Computed values

vdW-DF2 gives trigonal InGa2TeSe2 [P3m1] (under 1 GPa pressure) (remark: doubtful: the gap is so narrow that the bands may be crossed or inverted) a calculated band gap of 0.1 eV.

MGGAC predicts that LiTaI6 [C2/m] has a calculated band gap of 1.2 eV.

B3PW91 gives rhombohedral thallium lanthanum indium chloride TlLaIn2Cl6 [R3] a calculated band gap of 5.0 eV.

r²SCAN predicts that WMo3S7Te [P3m1] has a calculated band gap of 0.4 eV.

HSE predicts that monoclinic calcium titanium tin oxide Ca2Ti2SnO8 [C2/m] (+3% [001] uniaxial strain, lateral dimensions fixed) has a calculated band gap of 4.7 eV.

HSE predicts that orthorhombic Hf4TiMo intermetallic [Amm2] has a calculated band gap of 0.0 eV.

DFT-LDA predicts that orthorhombic Ta4MnRu intermetallic [Pmmn] has a calculated band gap of 0.0 eV.

HSE predicts that hexagonal CaHgSn intermetallic [P6_3/mmc] (cell parameters taken from CaZnSn) has a calculated band gap of 0.0 eV.

HSE predicts that trigonal Al3B5N5As3 [P3m1] has a calculated band gap of 0.0 eV.

HSE predicts that orthorhombic Ga5InP4Sb2 [Pmm2] has a calculated band gap of 1.0 eV.

r2SCAN+rVV10 predicts that hcp Pt [P63/mmc] has a calculated band gap of 0.0 eV. In experiments on Pt (Fm-3m), the band gap is 0 eV (a metal, no gap).

mBJ gives orthorhombic sodium bismuth tin oxide NaBiSn2O6 [Cmm2] a calculated band gap of 3.1 eV.

GW (G0W0 from r2SCAN) predicts that tetragonal SiH8 [I-4m2] (under 1 GPa pressure) has a calculated band gap of 10.8 eV.

GGA-PBEsol gives trigonal calcium magnesium cobalt silicide CaMgCo2Si2 [P-3m1] (under 3 GPa pressure) a calculated band gap of 0.0 eV.

WC gives antiperovskite Ba3SnO (-1.5% (001) biaxial strain) a calculated band gap of 0.0 eV.

HSE predicts that monoclinic barium calcium rhodium oxide BaCaRh2O8 [C2] has a calculated band gap of 1.2 eV.

PBEsol+DMFT predicts that NbCo3B2 [P6/mmm] has a calculated band gap of 0.0 eV.

GGA-PBEsol gives trigonal Pt2Ni3In4 intermetallic [P3m1] a calculated band gap of 0.0 eV.

LAK predicts that orthorhombic PbSiGe2 [Pmm2] (+1.5% (001) biaxial strain, out-of-plane dimension fixed) has a calculated band gap of 0.0 eV.

HSE06+D3 gives HgN3 [P21/c] a calculated band gap of 3.4 eV.

PBEsol+DMFT predicts that triclinic Fe3As2O8 [P-1] (+1% (001) biaxial strain) has a calculated band gap of 2.3 eV.

HISS predicts that monoclinic Zn4S2SeTe [Pm] has a calculated band gap of 2.0 eV.

r2SCAN+D3(BJ) gives RuCu2O5 [I4mm] a calculated band gap of 0.0 eV.

HSEsol gives orthorhombic tantalum rhenium telluride TaReTe4 [Pmmn] a calculated band gap of 1.0 eV.